Calculated properties

NiAl3SiN5 [P21] was studied in r2SCAN (remark: the magnetic order is undecided), where its magnetic moment equals 0.1 μB/atom. Measurements on Gd3GaO6 (Cmc21) find a volume of 13.90 Å³/atom (293 K, diffraction). Gd₃GaO₆ [R3m, No. 160] was studied in the learned potential PET-OMATPES, at its own relaxed structure and not DFT's, where its volume in a learned potential, at its own relaxed structure equals 13.71 Å³ per atom, its formation energy in a learned potential, at its own relaxed structures equals -3.246 eV per atom and its energy above rivals in a learned potential, at its own relaxed structures equals 108 meV per atom. ReFe [P4/nmm, No. 129] was studied in r2SCAN, where its magnetisation μ0M in r2SCAN equals 1.21 T, its self-consistent anisotropy field in r2SCAN equals 13.7 T, its self-consistent bound on the energy product in r2SCAN equals 291 kJ/m³ and its self-consistent magnetic hardness κ in r2SCAN equals 2.38. Nd₂Tb₄O₉ [P2/m, No. 10] was studied in r2SCAN, where its volume equals 14 Å³/atom. Gd₂RuO₅ [C2/c, No. 15] was studied in r2SCAN, where its largest atomic moment equals 6.83 μB, its magnetisation equals 0.00 T and its lead of parallel spins over the best other order equals -5 meV per magnetic atom. VSiF₇ [P2₁/m, No. 11] was studied in r2SCAN+U+rVV10 (remark: the magnetic order is undecided), where its magnetic moment equals 0.2 μB/atom. GeMo₂N₄ [Aea2, No. 41] was studied in r2SCAN, where its largest atomic moment equals 0.92 μB, its magnetisation equals 0.00 T, its size of the spin polarisation at Fermi level equals 0.00 % and its lead of parallel spins over the best other order equals -175.6 meV per magnetic atom. Within r2SCAN+rVV10, the (101) facet of NbMn₂ [I4/mmm, No. 139] is found to have a surface energy of 2.4 J/m2. As measured, CsIO3 (R3m) has a band gap of 4.2 eV (powder). Within G0W0 from r2SCAN, caesium iodate (CsIO₃) [R3m, No. 160] (start: r²SCAN) is found to have a least direct gap by G0W0 from r2SCAN of 5.62 eV and an excess of the least direct gap over the band gap by G0W0 from r2SCAN of 0.00 eV. InAl₃Bi₄ [P-43m, No. 215] was studied in r2SCAN+rVV10, where its shear modulus equals 23 GPa and its Young's modulus equals 59 GPa. The (013) facet of ReCoB [Pnma, No. 62] (no spin) was studied in r2SCAN, where its work function equals 4.9 eV. CuGa(CO3)2 [C2] was studied in r2SCAN+U+rVV10, where its magnetic moment equals 0.0 μB/atom. As measured, Ge (Fd-3m) has a volume of 22.63 Å³/atom (298 K, diffraction). Within r2SCAN, germanium (Ge) [Fm-3m, No. 225] is found to have a volume of 19 Å³/atom. Within r2SCAN+U, zircon-type yttrium chromate(V) is found to have a magnetic moment of 0.2 μB/atom. CaCoCrWSe6 [P-1] was studied in r2SCAN, where its density equals 6.03 g/cm³, its energy above competing phases equals 86 meV/atom and its cohesive energy equals 4.20 eV/atom. Within r2SCAN, Gd₃O₄ [Pmn2₁, No. 31] is found to have a density of 7.58 g/cm³, an energy above competing phases of 89 meV/atom and a cohesive energy of 6.80 eV/atom. The (112) facet of AgCu₂AsS₄ [I-4, No. 82] was studied in r2SCAN (remark: may be polar), where its surface energy equals 0.3 J/m2. Within r2SCAN+rVV10, Sc₂V₃Sb₄ [I4/mmm, No. 139] is found to have a volume of 21 Å³/atom. HfMnZn₂ [R-3m, No. 166] was studied in r2SCAN, where its magnetic moment equals 0.6 μB/atom. Within r2SCAN, YFe₅P₃ [Pnma, No. 62] is found to have a magnetic moment of 0.0 μB/atom. In the lab, MoO2 (P21/c) shows a work function of 5.9 eV (photoemission spectroscopy). Within r2SCAN, the (10-2) surface of monoclinic MoO2 [P21/c] is found to have a work function of 4.8 eV. Nb₂Tc [I4/mmm, No. 139] (compare: elements) was studied in RPBE, where its volume in RPBE equals 17.09 Å³ per atom and its formation energy in RPBE equals -0.270 eV per atom. K₃SrF₅ [Cmc2₁, No. 36] was studied in r2SCAN+rVV10, where its density equals 3.31 g/cm³, its energy above competing phases equals 19 meV/atom and its cohesive energy equals 4.40 eV/atom. Within r2SCAN, the (111) facet of Ti₄CrMnInSb [Pmm2, No. 25] is found to have a surface energy of 1.5 J/m2. Within r2SCAN+rVV10, LaP₂O₆F [P-1, No. 2] is found to have a magnetic moment of 0.0 μB/atom. Mn₂FeS₃ [P4/nmm, No. 129] was studied in PBEsol, where its volume equals 15 Å³/atom. Within r2SCAN, Os₂TaAl [P-3m1, No. 164] is found to have a volume of 15 Å³/atom. Within G0W0 from r2SCAN, RbTlI₂Br₂ [Pnna, No. 52] (start: r²SCAN) is found to have a least direct gap by G0W0 from r2SCAN of 3.76 eV and an excess of the least direct gap over the band gap by G0W0 from r2SCAN of 0.00 eV. TlPbOI [C2/m, No. 12] was studied in HSE06, where its theoretical least direct gap equals 3.00 eV. VSbF₈ [P1, No. 1] was studied in r2SCAN+rVV10, where its largest atomic moment equals 0.74 μB, its magnetisation equals 0.00 T and its lead of parallel spins over the best other order equals -4 meV per magnetic atom. MgNiGe₃As₄ [P-1, No. 2] was studied in r2SCAN+rVV10, where its formation energy equals -0.2 eV/atom. Within r2SCAN, TiVPd₂Si₂ [P2₁/m, No. 11] is found to have a magnetic moment of 0.0 μB/atom.